First-principles data

According to BEEF-vdW, CaRuAs (P4/nmm) has a mean atomic volume of 20.6 Å3/atom. According to HSE, CuInSTe (R3m) (remark: without LO-TO splitting) has a highest-frequency Γ mode without LO–TO splitting of 239 cm^-1. At the AM05 level, Ta₅TiSi₈ (Amm2) shows an electronic DOS in a window of about ±0.4 eV centered on the Fermi energy of 0.428 states/eV per atom. According to HSE, Nb₃WAl₂B₂ (P3m1) has a mean atomic volume of 14.7 Å3/atom. According to r²SCAN, Mn2InGe (P4/mmm) (remark: doubtful: it relaxed to a cell whose proportions differ from the given one's by over 8%) has a calculated band gap of 0.00 eV. According to GGA-PBEsol, Ti₂W₅ (C2/m) has a mean atomic volume of 15.6 Å3/atom. According to r2SCAN+rVV10, TaMoSSe₃ (P3m1) has a mean atomic volume of 20.7 Å3/atom. According to HSE, Ca₄SbBr₅ (C2/m) has a calculated band gap of 2.16 eV. In the lab, unstrained Cu2ZnGeSe4 (I-42m) shows a volume of 21.73 Å³/atom (diffraction). According to GGA-PBEsol, stannite copper zinc germanium selenide (I4̄2m) ((100) biaxial strain, ε = +1%) has a mean atomic volume of 21.6 Å3/atom. At the HSE level, Co₃Ni₅ (P4/mmm) shows a calculated band gap of 0.00 eV. At the GGA-PBEsol level, MoCoPt₂ (Pmm2) (↑↑↓↓ spin order) shows an electronic DOS in a window of about ±0.4 eV centered on the Fermi energy of 1.030 states/eV per atom, a max. atomic spin moment ms of 1.683 μB and an energy relative to the state initialized with parallel spins of 20.51 meV per Co atom. According to HSE, LaHfPO6 (P312) has a calculated minimum direct band gap of 5.082 eV and a directionally averaged hole effective mass (harmonic mean) of 1.151 m₀. As measured, unstrained VS (Pnma) has a volume of 14.11 Å³/atom (diffraction). According to SevenNet-l3i5 (machine-learned potential), MnP-type vanadium monosulfide (ε_[100] = -0.8%, uniaxial) has a mean atomic volume of 13.6 Å3/atom. According to r²SCAN, InSbSe4 (P-1) has an electronic DOS in a window of about ±0.4 eV centered on the Fermi energy of 0.320 states/eV per atom. At the PBE0 level, KAlSeS (P-1) (P-1 order with 43% unlike pairs) (remark: doubtful: it includes the strain energy of another functional's geometry) shows a total energy with respect to the C2-ordered phase of -0.880 meV atom⁻¹. According to PET-MAD-S 1.6 (machine-learned potential), Mg₂PbZnTe₄ (Pm) (ε_[100] = +1%, uniaxial) has a mean atomic volume of 34.5 Å3/atom.